MnPSe3, sheet by SevenNet-0 (machine-learned potential) → enthalpy of formation -0.28 eV/atom
Mg2Mn4S5Se (P3m1) by revPBE (remark: doubtful) → electron effective mass 2.50 m0
Mg2YPO2 (I4/mmm) by PBEsol → enthalpy of formation -2.25 eV/atom
Cd<sub>6</sub>S<sub>3</sub>Se<sub>2</sub>Te (P3m1, #156), +1.5% biaxial strain in the (0001) plane by SevenNet-l3i5 (machine-learned potential) → cell volume per atom 29.5 A^3/atom
Na<sub>3</sub>LiFe<sub>4</sub>Se<sub>8</sub> (P1, #1) by HSE06 → calculated bandgap 2.18 eV
Cu<sub>7</sub>Co (Pmmm, #47) by EAM (force field) → shear modulus (VRH average) 51.26 GPa, Young's modulus (Voigt–Reuss–Hill average) 136.4 GPa
21R-SiC (R3m, #160) by MEAM (force field) → cell volume per atom 10.4 A^3/atom; vs experimental value: SiC (P3m1): volume 10.35 Å³/atom (diffraction)
Gd<sub>3</sub>Pt<sub>7</sub>B<sub>2</sub> (R-3m, #166) by PBE+U → cell volume per atom 16.9 A^3/atom